At the DFT (LDA) level, rhombohedral GeSbS3 (space group #148) shows a bulk elastic modulus of 37 GPa.
At the HSEsol level, galena (PbS) (space group #225) (uniaxially strained by +3% along [110], zero transverse strain) shows a theoretical minimum direct band gap of 0.788 eV. Measurements on unstrained PbS (rocksalt, Fm-3m) find a smallest direct gap of 0.41 eV (300 K, direct).
At the DFT-PBEsol level, cubic Sc6AlGaN2 (space group #225) shows a density of states within about 0.4 eV of the Fermi energy of 0.432 states/eV per atom, a Voigt–Reuss–Hill shear modulus of 93.16 GPa, a modulus of elasticity (Hill average) of 221.3 GPa, an ω_max(Γ) of the simulation cell of 528.1 cm-1, a ΔH_mix relative to Sc3GaN (Pm-3m) and Sc3AlN (Pm-3m) of 0.964 meV atom⁻¹ and a polycrystalline Poisson's ratio ν (Hill average) of 0.188.
At the r²SCAN-L level, tetragonal SrPbCl4 (space group #123) (with the lattice vectors of BaPbCl4) shows a theoretical minimum direct band gap of 3.915 eV.
At the r²SCANh+SOC level, LiSeSbS (space group Pm) shows a cell volume per atom of 23.6 Å³/atom.
At the DFT-r2SCAN level, CaSnF6 (space group Fm-3m) (at 4 GPa) (remark: without LO-TO splitting) shows a top zone-centre optical mode of 675 cm-1.
At the SevenNet-0 (machine-learned potential) level, hexagonal Nb4ZnC2S (space group #187) shows a formation energy per atom of -0.61 eV atom⁻¹.
According to PET-OMat-S (machine-learned potential), tetragonal YSi2 (remark: without LO-TO splitting) has a top zone-centre optical mode of 392 cm-1.
At the MN15-L level, tetragonal NiSn4 (space group #139) (biaxially strained by +2.4% in the (001) plane, cell otherwise fixed) shows a density of states within about 0.2 eV of the Fermi energy of 0.509 states/eV per atom.
According to DFT-HSE06, orthorhombic CsPbBr3 ([100] axis strained uniaxially by -2.4%) has a theoretical band gap E_g of 3.66 eV.
According to DFT (LDA), monoclinic Rb2SrPb2Se4 (space group #12) (remark: doubtful: it includes the strain energy of another functional's geometry) has a formation energy per atom of -1.03 eV atom⁻¹.
According to WC, tetragonal MgHf2Sn (space group #123) has a theoretical band gap E_g of 0.00 eV.
At the DFT-PBEsol level, tetragonal TiPd2Sb (space group #123) shows a bulk resistivity × MFP, directional mean of 15.89 10⁻¹⁶ Ω m², a basal-plane resistivity scaling figure of merit (ρ_0λ) of 17.39 10⁻¹⁶ Ω m², a ρ × λ parallel to the c axis of 13.55 10⁻¹⁶ Ω m², a polycrystalline Poisson's ratio ν (Hill average) of 0.350, a longitudinal sound speed in the polycrystalline material of 4.913 km/s and a transverse sound velocity v_t of the polycrystalline aggregate of 2.358 km/s.
At the OFR2 level, A15 V3Ga (space group #223) shows a cell volume per atom of 13.3 Å³/atom.
According to rev-vdW-DF2, rhombohedral In2Ga3N3As2 (space group #160) has a cell volume per atom of 18.0 Å³/atom.
According to DFT-PBEsol, tetragonal BaPtGe3 (space group #107) has a ρ × λ parallel to the c axis of 21.94 10⁻¹⁶ Ω m².
According to DFT-r2SCAN, monoclinic Ag5AuZn4 (space group #5) has a cell volume per atom of 15.9 Å³/atom.
At the DFT-HSE06 level, hexagonal Ta2V3C2N3 (space group #187) shows a cell volume per atom of 9.6 Å³/atom.
According to MS2, zinc-blende CdTe (space group #216) has a cell volume per atom of 34.2 Å³/atom. Measurements on it find a volume of 34.01 Å³/atom (diffraction).
According to optPBE-vdW, orthorhombic Pt2CuGa (space group #65) has a theoretical band gap E_g of 0.00 eV.
According to DFT-PBEsol, AgInGeO4 (space group I-4) has a length of lattice vector a of 5.399 Å, a lattice parameter c of 7.785 Å, a density ρ of 5.259 g/cm^3 and a mean distance to the closest neighbouring atom of 1.888 Å.
At the DFT-HSE06 level, W4Ag (space group I4/mmm) (remark: doubtful: it includes the strain energy of another functional's geometry) shows a formation energy per atom of 0.55 eV atom⁻¹.
At the DFT (LDA) level, tetragonal MgSrZn2O4 (space group #121) shows a theoretical band gap E_g of 1.43 eV.
According to PET-MAD-S 1.6 (machine-learned potential), orthorhombic Si2CN4 (space group #41) has a lowest ω_opt(Γ) (< 0 if imaginary) of 102.7 cm-1.
According to DFT (LDA), LaGaSe2 (space group P21) (+2% biaxial strain in the (001) plane) has a cell volume per atom of 24.0 Å³/atom.
At the DFT-HSE06 level, cubic Sr4Zr3PbO12 (space group #229) (remark: doubtful) shows a harmonic average of the effective mass of holes over crystal directions of 1.243 m₀.
According to DFT-r2SCAN, orthorhombic CaCdF4 (space group #59) (superlattice, 2/2 stacking) has a density ρ of 4.779 g/cm^3, a mean distance to the closest neighbouring atom of 2.340 Å, a length of lattice vector a of 3.825 Å, a cell parameter along the b axis of 5.415 Å, a lattice parameter c of 7.665 Å and an average nearest-neighbor distance around Ca (CN = 8) of 2.349 Å.
According to DFT-PBEsol, hexagonal SrCdSi (space group #194) (with the lattice vectors of SrAgSi) has an electrical resistivity at 300 K of 87.2 micro-ohm cm.
According to r²SCANh, tetragonal Ba2Zn2AsSbF2 (space group #99) has a theoretical band gap E_g of 0.65 eV.
According to DFT-PBEsol, orthorhombic ScAgAlSn (space group #47) has a formation energy per atom of -0.42 eV atom⁻¹.
According to WC, monoclinic Mg3Ge2CN6 (space group #12) has a theoretical band gap E_g of 1.53 eV.
According to HISS+SOC, orthorhombic Nb2Sn (space group #65) has a θ_D from the mean sound velocity of 342.5 K.